Calculated properties

1. rhombohedral CaHOF [R3m]: SevenNet-l3i5 (machine-learned potential) atomic volume 13.9 A^3/atom
2. Zr4RuCu [Cmmm], +1% biaxial strain in the (100) plane: r2SCAN meta-GGA (remark: without LO-TO splitting) ω$_{max}$(Γ) 225 cm⁻¹
3. BaLa2ZnSe5 [I4/mcm]: HSE06 hybrid DFT enthalpy of formation -1.97 eV atom⁻¹
4. tetragonal YRu$_2$In$_2$C [P4/mmm]: HSE06 hybrid DFT atomic volume 17.4 A^3/atom
5. rhombohedral SrNbO$_2$ [R$\bar{3}$m]: GGA-PBEsol atomic volume 12.7 A^3/atom
6. SrSn2S3 [I4/mmm]: GGA-PBEsol (remark: without LO-TO splitting) ω$_{max}$(Γ) 228 cm⁻¹
7. tetragonal Al$_4$SbAsBi$_2$ [I$\bar{4}$]: MACE-MPA-0 (machine-learned potential) VRH shear modulus G 21.30 GPa, Hill-averaged Young's modulus 56.11 GPa, elastic modulus C$_{11}$ 70.55 GPa, elastic modulus C$_{12}$ 40.64 GPa, elastic modulus C$_{13}$ 41.60 GPa, elastic modulus C$_{33}$ 71.44 GPa
8. orthorhombic Hf$_2$TiV$_3$In$_2$C$_2$ [Fmmm]: GGA-PBEsol atomic volume 14.9 A^3/atom
9. orthorhombic LaTaN$_2$O [Ima2]: SG4 m$_e$* 0.37 m_e
10. cubic ZrCu$_3$S$_4$ [P$\bar{4}$3m], in the unit cell of TiCu$_3$S$_4$: r2SCAN+SOC (remark: doubtful: the average over energy may be far from the value at the Fermi level itself, and can even change the other way) electronic DOS in a window of about ±0.2 eV centered on the Fermi energy 0.935 states/eV per atom
11. AlSb [P42/mnm], -1.5% uniaxial strain along [110]: r2SCAN meta-GGA atomic volume 30.9 A^3/atom; vs measured: unstrained AlSb (F-43m): volume = 28.86 Å³/atom (diffraction)
12. tetragonal Li$_2$YGaTe$_4$ [I$\bar{4}$]: DFT-LDA m$_e$* 0.53 m_e